Within BLYP, AgCs2SbCl6 double perovskite (applied [110]–[001] shear of +5.4%) is found to have a calculated minimum direct band gap of 2.297 eV. Ti2NbCo2Al3 [Pmm2] was studied in PET-OMat-S (machine-learned potential), where its mean atomic volume equals 14.6 A^3/atom. monoclinic TiCrCN [Cm] (P = 4.5 GPa) was studied in revPBE, where its calculated energy band gap equals 0.00 eV. Within GFN1-xTB (tight binding), trigonal AlGa3In2N6 [P3m1] is found to have a Hill shear modulus of 41.32 GPa, a polycrystalline Young's modulus (Hill) of 107.5 GPa, an elastic constant C11 of 146.0 GPa, an elastic constant C12 of 61.01 GPa, an elastic constant C13 of 55.11 GPa and an elastic constant C33 of 176.5 GPa. SnGe3Br8 [P-6m2] (-4.5% biaxial strain in the (0001) plane) was studied in HSE06@PBE, where its calculated energy band gap equals 1.63 eV. Within DFT-LDA, monoclinic InSc2Y2N5 [C2/m] (remark: doubtful: it includes the strain energy of another functional's geometry) is found to have a formation energy per atom of -1.72 eV per atom. Within GGA-PBEsol, L10 CoPt [P4/mmm] (spins ferromagnetic) is found to have a net spin moment of 1.11 μB/atom. In the lab, CoPt (P4/mmm) shows a net moment of 1.2 μB/atom. Within PET-OMat-S (machine-learned potential), cubic Ni4NaSb12 [Im-3] (remark: without LO-TO splitting) is found to have a highest Γ-point phonon frequency of 200 1/cm. Within PET-OMAD-S (machine-learned potential), trigonal Pb2CGe [P3m1] is found to have a mean atomic volume of 24.6 A^3/atom. wurtzite GaN (under biaxial strain of +1% in the (0001) plane, other dimensions fixed) was studied in GGA-PBEsol, where its energy difference ΔE with respect to the unstrained lattice equals 3.144 meV/atom and its average in-plane stress (tensile positive) equals 4.526 GPa. Within PBE+U, tetragonal V4BaK2O12 [I-4] is found to have an a-axis lattice constant of 8.136 Å and a length of lattice vector c of 10.72 Å. trigonal Al3BN4 [P3m1] was studied in PET-OMat-S (machine-learned potential), where its mean atomic volume equals 9.5 A^3/atom. trigonal Cd2AsBr [P3m1] (cell parameters taken from Cd2AsCl) was studied in GGA-PBE, where its minimum optical phonon frequency ω_min at the Γ point (imaginary modes negative) equals 27.67 1/cm. orthorhombic TaYBa2F12 [C222] (uniaxial strain ε = +2% along [010]) was studied in GGA-PBEsol (remark: doubtful: the differences between the cells may be largely numerical noise or rounding), where its effective mass of electrons equals 7.00 m_e. Within TPSS, orthorhombic Ti3Ca2BaO9 [Cmmm] (remark: doubtful) is found to have a directionally averaged hole effective mass (harmonic mean) of 1.158 m_e. Within GGA-PBEsol, monoclinic ordered Sn0.5Ge0.25Si0.25O2 [C2] (biaxially strained by -1.5% in the (001) plane) is found to have a largest Si–ligand distance in the first coordination shell of 1.641 Å and a perpendicular strain ε⊥ along the (001) normal of 0.629 %. monoclinic HgInAsS3 [Cc] (biaxially strained by -0.75% in the (001) plane) was studied in GGA-PBE, where its effective mass of electrons equals 0.62 m_e. tetragonal ordered Hf0.5Zr0.5N [P4/nmm] (biaxially strained by +2% in the (001) plane) was studied in GGA-PBE, where its mean atomic volume equals 12.3 A^3/atom. Cd4HfSnO8 [P2/m] (at 5 GPa) was studied in SevenNet-l3i5 (machine-learned potential), where its mean atomic volume equals 12.9 A^3/atom. Within PBE+D3(BJ), rhombohedral Hg2PBr [R3m] is found to have a mean atomic volume of 29.8 A^3/atom. orthorhombic TiSi2O6 [C222] (cell parameters taken from GeSi2O6) was studied in GGA-PBEsol, where its avg. NN distance rNN equals 1.616 Å and its ⟨dNN⟩ (Ti site, 4-fold coordination) equals 1.771 Å. Within MACE-MPA-0 (machine-learned potential), RuNi3Ge2Si2 [Pm] is found to have a Hill shear modulus of 70.38 GPa, a polycrystalline Young's modulus (Hill) of 182.9 GPa, a Poisson's ratio (Voigt–Reuss–Hill average) of 0.299, a longitudinal acoustic velocity (polycrystalline average) of 5.746 km s⁻¹, a S-wave velocity of the polycrystalline material of 3.074 km s⁻¹ and a θD from the mean sound velocity of 431.0 K. orthorhombic Mn4LaCa2O8 [Amm2] was studied in PBE+U, where its a-axis lattice constant equals 3.755 Å, its lattice parameter b equals 4.148 Å and its length of lattice vector c equals 27.52 Å. orthorhombic PtCs2H3F3 [Fmm2] was studied in r²SCAN, where its density ρ equals 4.942 g/cm3, its avg. NN distance rNN equals 2.070 Å, its a-axis lattice constant equals 8.463 Å, its lattice parameter b equals 9.287 Å, its length of lattice vector c equals 8.907 Å and its mean first-shell distance at the H site equals 1.615 Å.